Simulation summary

At the GGA-PBEsol level, rubidium platinum telluride (Rb2PtTe2) (Immm, #71) (remark: without LO-TO splitting) shows a top optical phonon of 184 cm⁻¹.
At the PET-MAD-S 1.6 (machine-learned potential) level, β-Sn (pressure: 6 GPa) shows a volume of 25 Å³ per atom. Experimentally, Sn (I41/amd) at ambient pressure has a volume of 27.06 Å³/atom (298 K, diffraction).
According to MACE-MPA-0 (machine-learned potential), lutetium cadmium germanide (LuCdGe) (P63mc, #186) (remark: doubtful: it relaxed to a cell whose proportions differ from the given one's by over 8%) has a bulk modulus of 62 GPa.
At the GGA-PBEsol level, beryllium hydride (BeH2) (P3121, #152) shows a lowest optical phonon at the zone centre (negative if imaginary) of 242.8 cm⁻¹.
At the LAK level, aluminum arsenide (AlAs) (+2.25% uniaxial deformation along [111]) shows a computed smallest direct gap of 2.624 eV. Experiment gives unstrained AlAs (zincblende, F-43m) a smallest direct gap of 3.03 eV (300 K, excitonic gap, photoluminescence).
At the GW (G₀W₀@PBE) level, RbO3Br (R3m, #160) ((0001) biaxial strain, ε = +1%) shows a computed band gap of 6.4 eV.
According to PET-OMAD-S (machine-learned potential), B1 AlN has a volume of 8 Å³ per atom. Measurements on AlN (P63mc) find a volume of 10.43 Å³/atom (diffraction).
According to GGA-PBEsol, TiRu2Ta intermetallic (P4/mmm, #123) has a resistivity at 300 K of 37 μΩ cm.